First-principles data

formula, space group, method, result, measured
La2UO6 (lanthanum uranium oxide), "P-3m1, no. 164", r²SCAN, formation energy -3.7 eV atom⁻¹, -
Na4Ag3Cl7 (sodium silver chloride), "I4/mmm, no. 139", r²SCAN+rVV10, cell volume per atom 21 A^3/atom, -
Ba2CrWO6 (barium chromium tungsten oxide), "I4/mmm, no. 139", r²SCAN+U, calculated Eg (direct) 1.18 eV, -
Cs2FeO(PO4), "Cc, no. 9", r²SCAN+U, largest site-resolved magnetic moment 3.69 μB; spontaneous magnetization 0.00 T; ferromagnetic stabilization energy relative to the lowest competing magnetic order -192.4 meV per magnetic atom, -
Lu2AuO2F3, "R-3m, no. 166", r²SCAN, magnetic moment per atom 0.0 Bohr magnetons per atom, -
GaAs (gallium arsenide), -, PBE, magnetic moment per atom 0.0 Bohr magnetons per atom, -
MoPt2-type VPt2, Immm, r²SCAN, cell volume per atom 15 A^3/atom, volume 14.39 Å³/atom (diffraction)
KCrF4 (potassium chromium fluoride), "P4/mmm, no. 123", r²SCAN, magnetisation μ_0M computed with the r²SCAN functional 0.00 T, -
RbFe3O5 (rubidium iron oxide), "R32, no. 155", r²SCAN, largest site-resolved magnetic moment 3.82 μB; spontaneous magnetization 0.00 T; ferromagnetic stabilization energy relative to the lowest competing magnetic order -372 meV per magnetic atom, -
ordered CsBa0.5Sr0.5Sb, "P4/nmm, no. 129", r²SCAN+rVV10, magnetic moment per atom 0.0 Bohr magnetons per atom, -
LaIrSi (lanthanum iridium silicide), "P213, no. 198", PBE, cell volume per atom 22 A^3/atom, volume 21.47 Å³/atom (diffraction)
Al(CO3)(OH)·H2O, "Pc, no. 7", HSE06, formation energy -1.7 eV atom⁻¹, -